formula & symmetry & case & lab value & functional & V/N [Å3/atom] \\
\hline
Y$_3$ScAl$_4$O$_{12}$ & Pm & - & - & PBEsol & 9.9 \\
FeCo$_3$Ni$_2$ & Cmmm & - & - & PBEsol & 10.6 \\
Cs2KHS2O8 & C2/m & - & - & r2SCAN+D3(BJ)-ATM & 16.6 \\
ordered CuGa$_{0.5}$Al$_{0.5}$Se$_2$ & Aem2 & under biaxial strain of +1.2% in the (001) plane & - & SG4 & 21.6 \\
WAl$_8$ & I4/mmm & under biaxial strain of -1% in the (001) plane & - & LDA & 15.2 \\
Ta$_4$Mo$_3$ & C2/m & - & - & EAM (force field) & 16.9 \\
Pd$_2$AuGa & P4$_2$/mmc & - & - & PBEsol & 15.1 \\
Ti$_2$Ta$_3$V$_3$ & Immm & under an applied pressure of 5 GPa & - & r2SCAN & 15.6 \\
chalcopyrite CuBSe2 & I-42d & - & - & r2SCAN+D3(BJ)-ATM+SOC & 16.7 \\
ordered Li$_2$Si$_{0.5}$Ge$_{0.5}$S$_3$ & P1 & - & - & AM05 & 20.1 \\
Zr$_2$WTi$_2$C$_5$ & R-3m & - & - & CHGNet 0.3.0 (machine-learned potential) & 11.4 \\
Al3B2Sb5 & I-4m2 & -1.5% biaxial strain in the (001) plane & - & PBEsol & 24.0 \\
Ta$_2$Sn & I4/mmm & - & - & PET-OMat-S (machine-learned potential) & 19.3 \\
Ca$_2$ZnSb$_2$ & C2/m & under biaxial strain of +2% in the (010) plane & - & PBEsol & 27.0 \\
C$_{14}$H$_{10}$N$_4$S$_4$ & P-1 & under an applied pressure of 1 GPa & - & r2SCAN+D3(BJ) & 10.3 \\
YbI2 & Pnnm & - & - & HSE06 & 41.2 \\
C$_2$Si$_3$ & Imma & under an applied pressure of 4.5 GPa & - & PET-MAD-S 1.6 (machine-learned potential) & 11.7 \\
Ta$_5$Cr$_2$ & R-3m & - & - & optPBE-vdW & 16.4 \\
PtCu$_3$Al$_4$ & P4/mmm & - & - & PBEsol & 13.3 \\
In$_6$AlP$_5$Sb$_2$ & R3m & - & - & MS-B86bl & 27.9 \\
ordered Ta$_{0.5}$Nb$_{0.5}$I$_3$Br & C2 & uniaxially strained by -1.5% along [010] & - & HSE06+D3 & 35.7 \\
Ag2TlNbO4 & I-42m & - & - & MS-PBEl & 17.5 \\
cesium hexafluoroaluminate & I4/mmm & - & Cs3AlF6 (Fm-3m): volume 20.26 Å³/atom (diffraction) & vdW-DF-cx & 19.7 \\
Y3Sb2Te & P-3m1 & - & - & MACE-MPA-0 (machine-learned potential) & 29.9 \\
OsCl4 & Cmmm & +1% biaxial strain in the (001) plane & - & rev-vdW-DF2 & 23.6 \\
TiCo$_2$Al$_5$ & I4/mmm & - & - & r2SCAN & 13.5 \\
Ag$_4$TeO$_4$S & P2$_1$3 & under an applied pressure of 5 GPa & - & PBEsol & 14.9 \\
Ca$_3$Hg$_3$As$_2$Sb & P-62m & - & - & PBEsol & 24.8 \\
MgCd$_3$Zn$_2$Se$_6$ & Cm & - & - & r2SCAN & 26.3 \\
Fe$_4$Co$_3$Ni & Pmmm & - & - & GAM & 11.8 \\
Y3MnFeSb3O14 & R-3m & - & - & r2SCAN & 12.3 \\
Al$_4$B$_3$Sb$_3$As$_4$ & R3m & - & - & PBEsol & 21.1 \\